Simulation summary

Compound, Space group, observed, Functional, Calculated E_gap [eV]
Ge4Te3Se4, P-3, -, HSE06 hybrid DFT, 0.67
InAl2N3, P61, -, HSE06 hybrid DFT, 3.20
Mg2SnSiAs4, I-4, -, HSE06 hybrid DFT, 1.89
MgAl2As2Te, Cmc21, -, HSE06 hybrid DFT, 2.70
CsGaSe2, C2/c, -, HSE06 hybrid DFT, 3.47
Ca15LaHf15AsO48, P1, -, HSE06 hybrid DFT, 4.34
Mg2Sc2O5, Cmcm, -, HSE06 hybrid DFT, 5.24
Zr5Sn4, P63/mcm, -, DFT-LDA, 0.00
chalcopyrite ZnSiAs2, I-42d, band gap = 1.74 eV, HSE06 with spin-orbit coupling, 1.70
AgMgAlS3, Cc, -, HSE06 hybrid DFT, 3.47
HgCd3O4, I-42m, -, HSE06 hybrid DFT, 0.48
Cu2ZnSiO4, I-42d, -, HSE06 hybrid DFT, 2.68
HfTaO3N, P21/c, "Ta0.5Hf0.5N0.5O1.5 (alloy, P21/c): band gap = 2.27 eV (diffuse reflectance)", HSE06 hybrid DFT, 3.55
MgHgGeTe4, I-4, -, r2SCAN+rVV10, 1.00
MgZnBe2Te4, Pc, -, HSE06 hybrid DFT, 2.89
Cu2FeInSe4, I-42m, -, HSE06 hybrid DFT, 1.14
NbRhSn, F-43m, -, r2SCANh, 1.36
NaRu11O44(BrO3), P1, -, HSE06 hybrid DFT, 1.20
Ba6Sc2Ti4O17, P63/mmc, -, HSE06 hybrid DFT, 4.28
LiNiAu6, Pmmm, -, r2SCAN meta-GGA, 0.00
NaCaBiWO6, Pna21, -, HSE06 hybrid DFT, 4.20
Ca2IrCu, R3m, -, r2SCAN+rVV10, 0.00
MgBeAl2Si2N6, Pc, -, HSE06 hybrid DFT, 6.09
ZrSnGe, P4/nmm, -, r2SCAN meta-GGA, 0.00